## SrTiO3 in P4mm, +0.8% biaxial strain in the (001) plane
DFT-PBE results
remark: doubtful
directionally averaged hole effective mass (harmonic mean): 1.214 m_0

## FeLi2O3 in Cmc2_1, biaxially strained by -1% in the (100) plane
PBEsol0 results
remark: doubtful: the step to a band edge, which was taken from another method's bands, may not hold here
calculated band-gap energy: 2.90 eV

## hexagonal Ge2Bi2Te5 in P-3m1
DFT (LDA) results
calculated lowest direct band-gap energy E_dir: 0.349 eV

## lanthanum lutetium oxide in P3m1, biaxially strained by -1.6% in the (0001) plane
hybrid DFT (HSE06) results
calculated lowest direct band-gap energy E_dir: 5.968 eV
measured: unstrained LaLuO3 (perovskite, Pnma): optical gap = 5.6 eV

## niningerite (magnesium monosulfide), [001] axis strained uniaxially by -1.5%
RPBE results
strain energy: 1.640 meV/atom
applied uniaxial stress (σ > 0 for tension): -1.809 GPa

## Ta2ZrNbSi8 in Amm2
DFT (r2SCAN) results
average volume per atom: 15.3 Å³ per atom

## cubic lanthanum iron oxide in Pm-3m, at 2.5 GPa
DFT-PBE results
remark: doubtful
largest on-site spin moment: 2.663 Bohr magnetons
measured: LaFeO3 (orthorhombic perovskite, Pnma) at ambient pressure: ordered moment = 4.4 μB (for Fe, neutron diffraction)

## cubic perovskite calcium titanium trioxide
optB88-vdW results
calculated lowest direct band-gap energy E_dir: 2.340 eV
measured: CaTiO3 (orthorhombic perovskite, Pnma): smallest direct gap = 3.5 eV (Gamma-Gamma, approximate)

## V2TiHfSi4 in Pmmm
optB88-vdW results
remark: doubtful: it includes the strain energy of another functional's geometry
heat of formation: -0.26 eV per atom

## ReNbTe4 in P-6m2
rev-vdW-DF2 results
average volume per atom: 25.9 Å³ per atom

## SiO2 in Ima2, +1% biaxial strain in the (001) plane
revPBE+D3 results
remark: doubtful: it relaxed to a cell whose proportions differ from the given one's by over 8%
average volume per atom: 17.0 Å³ per atom
measured: unstrained SiO2 (P3221): volume = 12.55 Å³/atom (diffraction)

## MoNbTiSi6 in P2
MACE-MPA-0 (machine-learned potential) results
G_VRH: 145.2 GPa
VRH Young's modulus: 356.5 GPa
Voigt-Reuss-Hill Poisson ratio ν_VRH: 0.228
aggregate compressional wave velocity VP: 8.808 km s⁻¹
shear sound speed (polycrystalline): 5.229 km s⁻¹
Debye temperature (elastic): 713.9 K

## Zn3HgS4 in P3m1
DFT (r2SCAN) results
electron band mass: 0.17 m_0

## SnZn2SiO6 in R3
DFT-PBE results
average volume per atom: 10.2 Å³ per atom

## chalcopyrite GaInP2, biaxially strained by +3% in the (001) plane
PET-OMAD-S (machine-learned potential) results
average volume per atom: 23.2 Å³ per atom

## γ-TiAl in P4/mmm
SCAN results
heat of formation: -0.45 eV per atom
measured: formation enthalpy = -72.7 kJ/mol

## ZnSn2CdO4 in Pmm2, at 9 GPa
r2SCAN+D3(BJ) results
longest Sn bond length in the first coordination shell: 2.153 Å
relative volume variation: -17.02 %

## TiZnTe4 in P2/m
rVV10 results
N(E) within ~0.4 eV of EF: 0.519 states/eV per atom

## Cr2Fe6P3 in Pmmn
DFT-PBE results
magnetization M: 0.39 μ_B/atom

## AlTiO3 in R3c, [1-100] axis strained uniaxially by +3%
DFT-PBEsol results
average transverse strain: -1.003 %

## Co3WSi4 in R3
DFT-PBEsol results
heat of formation: -0.46 eV per atom

## SnGe3Te4 in Pm
DFT-PBEsol results
average volume per atom: 27.7 Å³ per atom

## GeSiO4 in C2, at 6 GPa
r2SCAN+D3(BJ) results
electron band mass: 0.53 m_0

## Zn2CuO3 in P3m1
DFT (r2SCAN) results
heat of formation: -1.27 eV per atom